First-principles data

## Rh3Si2 (P-3m1, no. 164), -1.5% biaxial strain in the (10-10) plane
DFT (PBEsol) results
unit cell dimension c: 4.995 Å
theoretical density: 8.900 g/cm3
⟨dNN⟩: 2.388 Å
shortest Rh–neighbor distance in the first coordination shell: 2.367 Å
d_max from Rh to its first coordination shell: 2.875 Å
out-of-plane strain ε⊥ for the (10-10) orientation: 1.547 %

## SrBr2 (Fm-3m, no. 225), on the lattice of SrCl2
DFT (PBEsol) results
computed Eg (direct): 4.059 eV

## HgCd5Se3Te3 (Cm, no. 8), -0.5% uniaxial strain along [100]
DFT (PBEsol) results
d_max from Te to its first coordination shell: 2.816 Å
⟨ε⊥⟩: 0.187 %

## CuMoTi (F-43m, no. 216), on the lattice of TiMoAl
LAK results
net magnetization: 1.01 μB/atom

## Ni3Co2Fe5 (P4/mmm, no. 123)
MACE-MPA-0 (machine-learned potential) results
formation energy: 0.00 eV per atom

## W3Se5S, two-dimensional structure
DFT (PBE) results
remark: doubtful
IP: 5.09 eV

## Al3Sc2B3N8 (Pm, no. 6), at 2 GPa
DFT (r2SCAN) results
volume per atom: 9.4 Å^3/atom

## ScGa3O6 (Cm)
revPBE results
remark: doubtful: it includes the strain energy of another functional's geometry
formation energy: -2.03 eV per atom

## KCl
DFT (PBEsol) results
remark: doubtful; without LO-TO splitting
highest Γ-point phonon frequency: 139 1/cm
experiment: highest zone-centre phonon = 145.4 cm⁻¹

## VFeBa2O6 (P4/mmm, no. 123)
DFT (LDA) results
net magnetization: 0.34 μB/atom

## Al2PSb (R3m), -1.6% biaxial strain in the (11-20) plane
PW91 results
computed energy gap: 0.30 eV

## Co3RhAl4 (Im-3m), on the lattice of Ru3RhAl4
RPBE results
DOS near EF (about ±0.2 eV): 0.489 states/eV per atom
spin polarization P close to the Fermi level: 23.20 %
largest single-site spin moment (m_max): 0.111 Bohr magnetons

## RuCuGa (I4mm)
PET-OMAD-S (machine-learned potential) results
volume per atom: 12.9 Å^3/atom

## CdSnO2 (Cm, no. 8)
rev-vdW-DF2 results
mean distance between the cadmium site and the 2 closest atoms: 2.317 Å

## CdSc (Pm-3m, no. 221), on the lattice of ScAg
PET-OMat-S (machine-learned potential) results
modulus of rigidity (Hill average): 40.30 GPa
Hill-averaged Young's modulus: 106.0 GPa
c11: 118.8 GPa
c12: 83.92 GPa
c44: 69.90 GPa
Hill-averaged Poisson ratio: 0.315

## SnCdSe2 (R-3m, no. 166)
MACE-MPA-0 (machine-learned potential) results
formation energy: -0.46 eV per atom